Calculated properties

[vdW-DF-cx] hexagonal MnCoGe (space group P63/mmc, no. 194), +3% uniaxial deformation along [11-20]: magnetization M = 0.95 Bohr magnetons per atom; vs measured: unstrained MnCoGe (Ni2In type, P63/mmc): saturation moment per atom 0.9 μB
[r²SCAN+D3(BJ)-ATM] TiBrCl2 (space group P1, no. 1): magnetization M = 0.25 Bohr magnetons per atom
[LDA+U] EuFeCoP2 (space group I-4m2, no. 119): magnetization M = 1.41 Bohr magnetons per atom
[rVV10] Ru2CoNi2 (space group C2/m, no. 12): magnetization M = 0.52 Bohr magnetons per atom
[DFT-LDA] Co2MnNiB2 (space group Fmm2): magnetization M = 0.76 Bohr magnetons per atom
[mBEEF] AuCrS2 (space group R-3m, no. 166): magnetization M = 0.00 Bohr magnetons per atom
[DFT-LDA] VPd2 (space group Cmcm, no. 63): magnetization M = 0.11 Bohr magnetons per atom
[r2SCAN meta-GGA] CrIn2SbO8 (space group Cmmm, no. 65), lattice parameters set to MoIn2SbO8 values: magnetization M = 0.08 Bohr magnetons per atom
[PBEsol+SOC] CrSb2 (space group I4/mcm): magnetization M = 0.82 Bohr magnetons per atom; vs measured: saturation moment per atom 0.4 μB (saturation moment)
[AM05] YMn2SnSi (space group Cmcm, no. 63): magnetization M = 1.09 Bohr magnetons per atom
[GGA-PBEsol] MnSnF6 (space group P-1), on the lattice of CuSnF6: magnetization M = 0.62 Bohr magnetons per atom
[GAM] Mn3Co4Zn (space group R-3m, no. 166): magnetization M = 1.99 Bohr magnetons per atom
[HISS] Fe2PtPd (space group P4/mmm, no. 123) (remark: doubtful: it relaxed to a cell whose proportions differ from the given one's by over 8%): magnetization M = 1.88 Bohr magnetons per atom
[HISS] InTiAl2Sb4 (space group I-4, no. 82): magnetization M = 0.12 Bohr magnetons per atom
[PBEsol+SOC] AlCoMoNi (space group Pmmm): magnetization M = 0.32 Bohr magnetons per atom
[HSE06 hybrid DFT] Pb2CrSbO6 (space group C2/m, no. 12): magnetization M = 0.30 Bohr magnetons per atom
[SCAN] L10 PtMn, (110) plane strained biaxially by +0.75%: magnetization M = 0.00 Bohr magnetons per atom
[r2SCAN meta-GGA] RuAlCl6 (space group R-3m) (remark: not the ground state): magnetization M = 0.00 Bohr magnetons per atom
[vdW-DF-cx] Mn2AsPSe8 (space group P-1, no. 2): magnetization M = 0.38 Bohr magnetons per atom
[PBEsol+SOC] TiVI6 (space group P-31m, no. 162) (remark: not the ground state): magnetization M = 0.34 Bohr magnetons per atom
[PBEsol+SOC] EuSi2 (space group P6/mmm, no. 191) (remark: not the ground state): magnetization M = 2.25 Bohr magnetons per atom
[B1WC] LaMnSbO6 (space group P312): magnetization M = 0.33 Bohr magnetons per atom
[r²SCAN+D3(BJ)] CuC2N2O2 (space group P-1, no. 2) (remark: not the ground state): magnetization M = 0.14 Bohr magnetons per atom
[GGA-PBEsol] BeMn2O3 (space group Imm2, no. 44), lattice parameters set to BeZn2O3 values: magnetization M = 1.64 Bohr magnetons per atom